How well do first-principles methods describe PdPtF6 (R-3)?

Lattice constant c
- measured: 14.316 Å (single crystal, X-ray diffraction)
- calculated, r2SCAN meta-GGA: 14.48 Å
- calculated, DFT (PBE): 14.41 Å
- calculated, DFT (PBEsol): 14.43 Å

Volume
- measured: 13.11 Å³/atom (diffraction)
- calculated, DFT (PBE): 14.41 Å³/atom
- calculated, OFR2: 12.88 Å³/atom
- calculated, MACE-MPA-0 (machine-learned potential): 14.64 Å³/atom
- calculated, SG4: 13.76 Å³/atom
- calculated, r2SCAN meta-GGA: 13.1 Å³/atom
- calculated, r2SCAN0: 13.08 Å³/atom
- calculated, PET-OMat-S (machine-learned potential): 13.93 Å³/atom
- calculated, PET-MAD-S 1.6 (machine-learned potential): 13.58 Å³/atom
- calculated, r2SCAN+rVV10+SOC: 12.77 Å³/atom
- calculated, DFT (PBEsol): 13.4 Å³/atom
- calculated, rev-vdW-DF2: 13.14 Å³/atom

Net moment
- measured: 0.212 μB (saturation moment per atom, LiSbF6 type, 4.2 K, magnetization vs 1/H)
- calculated, r2SCAN0: 0.25 μB/atom
- calculated, DFT (PBE): 0.25 μB/atom
- calculated, r2SCAN meta-GGA: 0.25 μB/atom